- hexagonal HfPt$_{2}$Ga (P6$_{3}$/mmc), +1.5% biaxial strain in the (11-20) plane: r2SCAN meta-GGA (remark: without LO-TO splitting) highest optical phonon frequency at Γ 226 cm⁻¹
- L12 AuNi$_{3}$: HSE06 hybrid DFT lowest ω$_{opt}$(Γ) (< 0 if imaginary) 142.9 cm⁻¹
- monoclinic Cu$_{2}$CdSnSTe$_{3}$ (Cm): r2SCAN meta-GGA calculated band gap 0.17 eV
- tetragonal K$_{2}$Mg$_{2}$PAs (P4mm): DFT (PBEsol) orientationally averaged refractive index in the long-wavelength limit 2.559
- trigonal Al$_{2}$BP$_{2}$As (P3m1), -0.5% biaxial strain in the (0001) plane: r2SCAN meta-GGA strain perpendicular to the (0001) plane 0.213 %
- tetragonal LuZr$_{2}$N$_{3}$ (I4/mmm): HSE12 density of states within about 0.2 eV of the Fermi energy 0.182 states/eV per atom
- trigonal silicon monophosphide (SiP) (P-3m1), -0.5% biaxial strain in the (0001) plane: TASK calculated band gap 1.03 eV [experiment: unstrained SiP (Cmc21): band gap = 1.71 eV]
- monoclinic ScAgSSe (Cm), -1% biaxial strain in the (010) plane: DFT (PBEsol) cell volume per atom 19.6 Å3/atom
- hexagonal Li$_{5}$Pd (P-62m): vdW-DF3-opt2 density of states within about 0.2 eV of the Fermi energy 0.340 states/eV per atom
- orthorhombic Zr$_{2}$Ag$_{3}$Ge (Pmm2): MACE-MPA-0 (machine-learned potential) G$_{H}$ 30.35 GPa, VRH Young's modulus 82.50 GPa, Poisson's ratio (Hill) 0.359, polycrystalline longitudinal sound velocity 4.037 km s⁻¹, speed of sound (shear waves, polycrystal) 1.892 km s⁻¹, Θ$_{D}$ (elastic) 238.1 K
- orthorhombic silver(I) dicyanamide (AgC$_{2}$N$_{3}$) (Pnma), -1% biaxial strain in the (001) plane: r2SCAN meta-GGA calculated smallest valence-to-conduction band gap at the same k-point 4.038 eV
- triclinic copper(II) selenite (CuSeO$_{3}$) (P-1): rVV10 (remark: not the ground state) lowest ω$_{opt}$(Γ) (< 0 if imaginary) 83.28 cm⁻¹
- tetragonal AgGa$_{4}$AlS$_{8}$ (P-42m), on the lattice of AgGa4AlSe8: HSE06 hybrid DFT lowest ω$_{opt}$(Γ) (< 0 if imaginary) 38.29 cm⁻¹
- Ti5MoN6 (P-62m): PBEsol+DMFT maximum long-time d-shell magnetic moment in the paramagnetic phase 0.247 μ_B, maximum short-time (τ = 0) d-shell moment 1.657 μ_B, quasiparticle mass enhancement 1.262
- trigonal Co$_{2}$AgGa$_{2}$ (P-3m1): LDA (VWN) net magnetization 0.00 Bohr magnetons per atom
- cubic TaRuRhGa (F-43m): DFT (PBEsol) cell volume per atom 14.5 Å3/atom
- monoclinic Ta$_{6}$O (C2/m), at 15 GPa: DFT (PBEsol) lowest ω$_{opt}$(Γ) (< 0 if imaginary) 98.21 cm⁻¹
- Yb4Sb2O (I4/mmm): HSE06 hybrid DFT cell volume per atom 26.1 Å3/atom
- alpha-SnO (P4/nmm), -1% uniaxial strain along [110]: optB88-vdW lowest ω$_{opt}$(Γ) (< 0 if imaginary) 109.3 cm⁻¹
- cubic Rb$_{2}$LiMoF$_{6}$ (Fm-3m): HISS calculated band gap 5.63 eV
- tetragonal NaZn$_{2}$GaO$_{4}$ (I-42m), -1% biaxial strain in the (110) plane: mTASK calculated smallest valence-to-conduction band gap at the same k-point 3.372 eV
- cubic SrLaZnIn (F-43m), on the lattice of CaLaZnIn: AM05 density of states within about 0.2 eV of the Fermi energy 0.795 states/eV per atom, Fermi-surface average of v$_{F}$ 2.901 10⁵ m/s
- cubic Sc$_{2}$SnSe$_{4}$ (Fd-3m): DFT (PBEsol) calculated smallest valence-to-conduction band gap at the same k-point 0.821 eV
- tetragonal NiPdZn$_{5}$ (P4/mmm): DFT (PBEsol) (remark: without LO-TO splitting) highest optical phonon frequency at Γ 271 cm⁻¹
- triclinic MoN$_{2}$F$_{4}$ (P-1), at 1 GPa: r²SCAN+rVV10 net magnetization 0.29 Bohr magnetons per atom
- tetragonal sodium hexafluorotantalate (NaTaF$_{6}$) (P4$_{2}$/mcm): r2SCAN meta-GGA (remark: without LO-TO splitting) highest optical phonon frequency at Γ 691 cm⁻¹
- monoclinic Ta$_{3}$MoAs$_{4}$ (C2): PET-OMAD-S (machine-learned potential) lowest ω$_{opt}$(Γ) (< 0 if imaginary) 89.13 cm⁻¹
- tetragonal CaPdN (P4$_{2}$/mmc): SevenNet-l3i5 (machine-learned potential) heat of formation -0.57 eV per atom
- triclinic P$_{2}$Te$_{2}$SeS (P-1): rev-vdW-DF2 m$_{e}$* 0.41 m₀
- CdCN2 (R-3m): RPA@r²SCAN heat of formation 0.11 eV per atom
- trigonal B$_{3}$PAsSb (P3m1), at 8 GPa: HSE06 hybrid DFT cell volume per atom 13.6 Å3/atom
- BAl2N3 (Cc), -1% biaxial strain in the (100) plane: r2SCAN meta-GGA calculated band gap 3.53 eV